We ran rev-vdW-DF2 on H loss from cyclo[CH₂CH₂CH₂CH₂CH₂CH₂]* to the surface, giving cyclo[CH₂CH₂CH₂CH₂CH₂CH]* + H*, on W(110) (remark: this method missed its lab check) and found that its transition-state energy relative to the adsorbed reactant is 0.66 eV and its transition-state energy relative to the gas-phase reactant is 0.02 eV. When gaseous Al(O2CH) (name: (formato)aluminium) is calculated with ωB97M-V//ωB97X-D3(BJ) (remark: not checked against measurements; the ion is at best metastable), the adiabatic EA (anion rearranges during geometry optimization) is -0.04 eV and the anion VDE (rearranged anion structure) is 0.37 eV. We ran HSE06-D3(BJ) on the band of the O-H stretch of weakly hydrogen-bonded OH bonded to two Al (mixed with the O-H stretch of hydrogen-bonded OH bonded to two Al; one mode per cell) at the reacting site after the step O-H* + SiMe3Cl → O-SiMe3* + HCl on hydroxylated α-Al₂O₃(0001) slab bearing 15.3 bridging OH per square nanometer of surface (1.4 nm² cell) (remark: the product may have lower forms) and found that its bond length averaged over the stretching bonds is 0.954 Å. We ran r2SCAN-D4//PBE0-D3(BJ) on the gas-phase reaction Ta(OtBu)5 → Ta(OH)(OtBu)4 + Me2C=CH2 (remark: not checked against measurements) and found that its ΔH_298K for the reaction is 60.8 kJ mol⁻¹. When an added Y atom (bonded to 7 O at 2.20 to 2.71 Å; 3.6 Å into the amorphous Al2O3 from the electrode's outer plane) at Y on Al's site (3.6 Å into the amorphous Al2O3 from the electrode's outer plane) in a stack of amorphous Al2O3 between TiN(001) electrodes with 5.2 more O per nm² is calculated with r2SCAN (remark: one small model of the interface; the stack has a lower, rebuilt form; includes a wider rearrangement of the stack; atoms move off their sites), the Bader partial charge q of yttrium (ground state) is 2.29 e and the on-site electron population difference, core-hole state minus ground state, in bands within ~1 eV of EF is 0.33. We ran HISS on interstitial O in amorphous In-Zn oxide (In:Zn = 1:2) (at a site where it rests at charge 0 as a peroxide ion, with O bonded to Zn at 1.97 Å, Zn at 2.08 Å, and O bonded to In at 2.13 Å, In at 2.23 Å, Zn at 2.42 Å, Fermi level at the conduction band minimum, against ½O2) (remark: a learned potential made the glass; not checked against measurements, and a related check on crystals missed; one site in one model) and found that its E_f (q = 0) is 0.96 eV and its E_f (q = -2) is -0.54 eV. We ran binary-encounter-Bethe (BEB) theory on Hartree-Fock orbitals with an ωB97M-V threshold on gaseous Te(OH)(OMe) (name: hydroxo(methoxo)tellurium) (remark: not checked against measurements) and found that its Maxwell-averaged electron ionisation rate coefficient ⟨σv⟩ at Te = 2 eV is 5.1e-16 m³/s, its Maxwell-averaged electron ionisation rate coefficient ⟨σv⟩ at Te = 3 eV is 3.1e-15 m³/s, its Maxwell-averaged electron ionisation rate coefficient ⟨σv⟩ at Te = 5 eV is 1.6e-14 m³/s and its Maxwell-averaged electron ionisation rate coefficient ⟨σv⟩ at Te = 10 eV is 7.6e-14 m³/s. We ran r2SCAN with HSE06 band edges on P_N in wurtzite aluminum nitride (space group #186) (in the growth that favours it most, with chemical potentials relative to the elements of 0 eV for P and -1.76 eV for N) (remark: not checked against measurements) and found that its defect formation energy at the valence band maximum (q = +2) is 1.21 eV, its defect formation energy at the valence band maximum (q = +1) is 1.62 eV, its defect formation energy at the valence band maximum (q = 0) is 2.77 eV, its defect formation energy at the valence band maximum (q = -1) is 8.59 eV, its defect formation energy at the valence band maximum (q = -2) is 14.80 eV and its defect formation energy E^f for a mid-gap Fermi level is 2.77 eV. When the H₂S/m-HfO₂(1̄11) adsorption system, fluorinated surface with 18.3 fluorine atoms/nm² (coverage 0.76 per nm², intact) is calculated with r2SCAN+rVV10 (remark: not checked against measurements; the surface is metastable, as it has a lower form; a bond of the surface opens), the E_slab+ads − E_slab − E_ads,free is -0.66 eV. When benzotriazole adsorbed on bare β-Mo2N(001) (coverage 0.69 per nm², intact) is calculated with rev-vdW-DF2 (remark: the surface is metastable, as it has a lower form), the shortest bond from adsorbate N to surface Mo is 2.17 Å. When the reaction Si-Si + H2O → Si-OH + H-Si of one molecule with one Si-Si bond in silicon-rich hydrogenated amorphous silicon nitride (SiN:H) with 13% H (modelled as Si52N56H16) (at one 2.37 Å bond picked for a low product, with the attacked Si bonded to 3 N and 1 Si, and the leaving Si to 3 N and 1 Si at angles of 98°, 98° and 117° to the bond) is calculated with PBE0-D3(BJ) on r2SCAN+rVV10 geometries (remark: the glass is a bond-switching model), the calculated E_LUMO − E_HOMO at Γ for the starting cell without the molecule is 3.99 eV, the calculated Eg (supercell, Γ, pre-reaction complex) is 3.94 eV, the calculated Eg (Γ point, TS) is 3.63 eV and the calculated Γ-point electronic gap of the cell in the reaction's final state is 4.01 eV. When the gas-phase reaction MoOCl4 + Si(OCH3)(OSiH3)3 → MoO(OSi(OSiH3)3)Cl3 + CH3Cl (second reactant: a molecular model of a methoxy group; surface modeled: silica) is calculated with transition-state theory with Eckart tunneling on r2SCAN-D4//ωB97X-D3(BJ) (remark: not checked against measurements), the common logarithm of the high-pressure limiting rate coefficient in cm³ molecule⁻¹ s⁻¹ at 100 °C is -41.3, the common logarithm of the high-pressure limiting rate coefficient in cm³ molecule⁻¹ s⁻¹ at 200 °C is -36.1, the common logarithm of the high-pressure limiting rate coefficient in cm³ molecule⁻¹ s⁻¹ at 300 °C is -32.6 and the common logarithm of the high-pressure limiting rate coefficient in cm³ molecule⁻¹ s⁻¹ at 400 °C is -30.1. We ran binary-encounter-Bethe (BEB) theory on Hartree-Fock orbitals with an ωB97M-V threshold on gaseous InMe3(PH3) (name: trimethyl(phosphine)indium) (remark: not checked against measurements) and found that its Maxwell-averaged electron ionisation rate coefficient ⟨σv⟩ at Te = 2 eV is 7.4e-16 m³/s, its Maxwell-averaged electron ionisation rate coefficient ⟨σv⟩ at Te = 3 eV is 5e-15 m³/s, its Maxwell-averaged electron ionisation rate coefficient ⟨σv⟩ at Te = 5 eV is 2.9e-14 m³/s and its Maxwell-averaged electron ionisation rate coefficient ⟨σv⟩ at Te = 10 eV is 1.4e-13 m³/s. We ran r2SCAN+rVV10//rev-vdW-DF2 on CHC* → C2* + H* on N/Ti-terminated TiN(100) (remark: not checked against measurements) and found that its reaction energy relative to isolated adsorbed species, without coadsorbate interactions is 1.37 eV. When an isolated pair of neutral Sc and Mn atoms (lowest electronic state found, spin-unrestricted) is calculated with scalar-relativistic ωB97M-V (remark: unlike r2SCAN's), the net unpaired electron count at an internuclear distance of 1.3 Å is 0.00. When an isolated pair of neutral Te and La atoms (lowest electronic state found, relative to the separate atoms) is calculated with scalar-relativistic ωB97M-V (remark: not checked against measurements), the interaction energy ΔE_int at 2.4 Å is -3.123 eV. We ran r2SCAN ΔSCF on r2SCAN+rVV10 geometries on a surface Al atom (bonded to 6 Ni and 3 Al, and to O of the adsorbate; 0.2 Å above the adsorbate-free surface's top heavy atom) beside intact adsorbed Ti(OMe)4 on bare NiAl(110) (coverage 1.08 per nm²) (remark: its lab check passed, but had no case like this) and found that its Al 2p3/2 core-level shift with respect to the substrate line is 0.34 eV, its Al 2p3/2 CLS in the initial-state approximation, relative to the substrate peak is 0.31 eV and its final-state relaxation term in BE(Al 2p3/2) − BE(substrate Al 2p3/2) is 0.03 eV. When the gas-phase dissociation GePhCl3 → GeCl3 + Ph is calculated with PBE0-D3(BJ)//ωB97X-D3(BJ) (remark: not checked against measurements), the ΔE_diss(0 K) is 3.61 eV. We ran r2SCAN on h-BN-like ZnO with 25% Be substitution on the cation sublattice, layers constrained to be planar (stress-free, one quasi-random Zn36Be12O48 cell) (remark: the same calculation in HSE06 missed its lab check) and found that its calculated band gap (counting any defect levels) is 2.15 eV. When MoCp(CO)2(NO) adsorbed on Mo(321) is calculated with rev-vdW-DF2 (remark: this method missed its lab check), the chemisorption or physisorption energy (negative if bound) is -6.31 eV and the E_f [Mo(s)/CH₄(g)/H₂O(g)/NH₃(g)/H₂(g) references] is 5.46 eV. When ordered Mg₀.₅Cd₀.₅ (space group #51) (axes b < a < c) is calculated with PBEsol, the lattice parameter a is 4.941 Å, the cell parameter along the b axis is 3.197 Å and the length of lattice vector c is 5.194 Å. When Mg0.5Cd0.5 (Pmma) is measured, a = 5.005, b = 3.227, c = 5.277 Å (diffraction, on the paper's own axes). We ran ωB97M-V//ωB97X-D3(BJ) on the gas-phase dissociation InMeBr⁺ → InMe + Br⁺ (remark: not checked against measurements) and found that its D(0 K) is 7.09 eV. When the reaction CH3CO* → CH3C* + O* on Al-terminated RuAl(100) is calculated with harmonic transition-state theory on rev-vdW-DF2 (remark: this method missed its lab check on barriers), the base-10 logarithm of the forward reaction rate constant in s⁻¹ at 200 °C is 5.6, the base-10 logarithm of the forward reaction rate constant in s⁻¹ at 300 °C is 6.8, the base-10 logarithm of the forward reaction rate constant in s⁻¹ at 400 °C is 7.6 and the log10 of the reverse rate constant in s⁻¹ at 300 °C, per site at unit coverages is 8.2. When Mo_Hf in hafnon (hafnium orthosilicate) (with the pure elements as reservoirs) is calculated with r2SCAN with HSE06 band edges (remark: not checked against measurements), the defect formation energy E^f for a mid-gap Fermi level is 7.04 eV and the ground-state defect charge for EF − EV = Eg/2 is 0.00 e. We ran r2SCAN on an ordered substitutional alloy with B occupying 1/16 of the Ge sites in Ge (germanium) (space group #227) (neutral Ge15B cell of symmetry F-43m, in tension along [111], other stresses relaxed) and found that its volume change at 1% tensile strain is 0.7 %, its volume change at 2.5% tensile strain is 1.7 %, its volume change at 5% tensile strain is 3.3 %, its volume change at 7.5% tensile strain is 5.3 %, its volume change at 10% tensile strain is 7.2 % and its volume change at 12.5% tensile strain is 9.1 %. When dissociative ionization of gas-phase RuOBr by electron impact to give RuO⁺ + Br + 2e⁻ is calculated with r2SCAN-D4//ωB97X-D3(BJ) (remark: not checked against measurements; a ground state's spin is unsure), the thermochemical threshold at 0 K is 12.36 eV. We ran HSE06 on MnP-type iridium monosilicide (r2SCAN structure, axes b < a < c) (remark: the lattice has imaginary phonons at 295 K in one or more functionals) and found that its average Fermi velocity is 6.28 ×10⁵ m/s. We ran r2SCAN on N on Si's site next to Se on Si's site in diamond cubic Si (space group Fd-3m) (charge 0, C3v symmetry, local vibrational mode: the only one, 2-fold degenerate) and found that its mode kinetic energy fraction on the defect N is 0.78, its fraction of the mode's kinetic energy on a Si atom 1.83 Å from the defect's N atom (largest fraction among 3 such atoms) is 0.07, its fraction of the mode's kinetic energy on a Si atom 1.83 Å from the defect's N atom (2nd largest fraction among 3 such atoms) is 0.07 and its kinetic energy fraction of the mode localised on the 3rd largest contributor of the 3 Si neighbours at 1.83 Å from the defect N is 0.07. When polar orthorhombic (Pca21) HfO2 with Ce on 12.5% of the cation sites, with the dopants clustered on neighbouring sites (stress-free, Hf28Ce4O64 cell) is calculated with r2SCAN+rVV10, the lattice parameter a is 5.269 Å, the cell parameter b is 5.075 Å and the unit-cell dimension along the c axis is 5.105 Å. When a freestanding 1.2-nm-thick (110)-oriented thin film of CoAl (cobalt aluminide) (space group #221) (6 atomic layers, with 8.9 H atoms/nm² adsorbed in an ordered layer on the top face) is calculated with RPBE on rescaled PBEsol geometries, the DOS(EF) normalised by the number of atoms in the conductor is 0.443 states/(eV atom). We ran r2SCAN on a Ga atom (bonded to 4 O at 1.81 to 1.90 Å) in amorphous multicomponent oxide with In, Ga and Zn cations in a mole ratio of 3:1:2 (defect-free, quenched sample 6) (remark: such values missed their lab check; a learned potential made the glass) and found that its ⁷¹Ga quadrupole coupling constant (C_Q) is -16.0 MHz and its EFG tensor asymmetry is 0.75. We ran r2SCAN+rVV10//rev-vdW-DF2 on the surface reaction cyclo[C(CCH)CCHCHCHCH](ads) → cyclo[C(C)CCHCHCHCH](ads) + CH(ads) on Ru(101̄5) (remark: not checked against measurements) and found that its reaction energy relative to isolated adsorbed species, without coadsorbate interactions is -0.43 eV.